Calculated properties

Formula; Symmetry; System; Theory; Remark; Result; measured
rhombohedral AlInGa2S6; R3, no. 146; -; HSEsol; -; computed energy band gap 1.9 eV; -
anhydrite (CaSO4); Cmcm, no. 63; (100)-oriented surface, 7.0 Å thick film; GGA-PBEsol; -; computed energy band gap 5.7 eV; -
monoclinic Ni2Au; C2/m, no. 12; (100)-oriented surface, 19.6 Å thick film; GGA-PBE; -; vacuum work function 5.1 eV; -
SiS2; -; thin film exposing the (110) face, approx. thickness 10 Å, Se instead of the outermost S; HSE06@PBE; -; computed smallest direct gap 3.202 eV; -
tetragonal IrCuAl2; P4/mmm, no. 123; (110)-oriented surface, 6.3 Å thick film; GGA-PBE; -; vacuum work function 4.7 eV; -
orthorhombic Zn5S3SeTe; Imm2, no. 44; -; Stillinger-Weber (force field); -; "arithmetic mean of the Voigt and Reuss shear moduli 31.49 GPa; VRH-averaged elastic modulus E 84.53 GPa"; -
MoCrSi4; C2/m; -; GGA-PBE; -; DOS within ~0.4 eV of EF 0.151 states/eV per atom; -
monoclinic HfSSe; P2/m, no. 10; -; PET-OMAD-S+D3(BJ) (machine-learned potential); -; formation energy per atom -1.5 eV per atom; -
orthorhombic InSe; Pnnm, no. 58; (010)-oriented surface, 22.1 Å thick film; PBE+D3(BJ); -; vacuum work function 4.2 eV; InSe (R3m): work function = 4.5 eV ((001) face, XPS secondary-electron cutoff)
trigonal NbMoS2Se2; P3m1, no. 156; neutral S_Mo center, supercell of 24 atoms; LAK; doubtful; DOS within ~0.4 eV of EF 0.528 states/eV per atom; -
monoclinic Cd6S5Se; Cm, no. 8; -; GGA-PBEsol; -; formation energy per atom -0.6 eV per atom; -
monoclinic Mo3SnTe8; Pm, no. 6; 2D sheet, number of layers: 1; LDA; doubtful; vacuum work function 4.8 eV; -
LaZn3Pb2; P6/mmm; -; revTPSS; doubtful; DOS within ~0.4 eV of EF 0.515 states/eV per atom; -
monoclinic ordered ZrSi1.25Ge0.75; Cm, no. 8; -; PW91; -; "DOS within ~0.4 eV of EF 0.268 states/eV per atom; energy relative to the composition-weighted average of ZrGe2 and ZrSi2 in their Cmcm forms 15.76 meV/atom"; -
monoclinic W3S5Se; Cm, no. 8; 2D sheet, number of layers: 1; GGA-PBE; -; computed smallest direct gap 1.817 eV; -
2H-AlP; -; -; HSE06@PBE; -; computed energy band gap 2.7 eV; AlP (F-43m): band gap = 2.52 eV (0 K, indirect)
B2 MgY; Pm-3m, no. 221; -; GGA-PBE; -; formation energy per atom -0.1 eV per atom; formation enthalpy = -25.2 kJ/mol (powder)
hexagonal ordered Ge0.75Si0.25; P63mc, no. 186; (10-10)-oriented surface, 7.0-Å-thick slab passivated with hydrogen; r²SCAN; -; computed smallest direct gap 1.323 eV; -
beta-Ga2O3; C2/m; (100) surface, 17.9 Å film; HSE06@PBE; -; E_vac − E_CBM 4.4 eV; electron affinity = 4 eV (single crystal, (100) face, photoemission spectroscopy)
rhombohedral Ag2TaNbO6; R3, no. 146; -; r²SCAN; -; "elastic modulus C44 32.20 GPa; maximum zone-centre phonon frequency ω_max of the modelled cell 907.6 cm^-1; Voigt-Reuss-Hill Poisson ratio ν_VRH 0.376; longitudinal acoustic velocity (polycrystalline average) 5.265 km/s; transverse acoustic velocity vT in polycrystalline form 2.350 km/s; elastic Debye temperature θD 343.1 K"; -
LiPt; P-6m2; (11-20) surface, 4.1 Å film; GGA-PBE; -; vacuum work function 4.1 eV; -
In2BAs3; P3m1; Zn substituting for B, under +3% of biaxial strain in the (0001) plane (on the ordered crystal's own axes), 1 in 4; SevenNet-0 (machine-learned potential); doubtful: the cells may differ in a second way, such as a distortion that only some of them made, so their differences needn't come from the stated change; energy of substitution -3.1 eV; -
rhombohedral MnBi2Se2Te2; R3m, no. 160; 2D sheet, number of layers: 1; PBE+D3(BJ); -; formation energy per atom -0.2 eV per atom; -
monoclinic CrAlB3; Cm, no. 8; -; PET-OMat-S (machine-learned potential); -; volume 9 Å^3/atom; -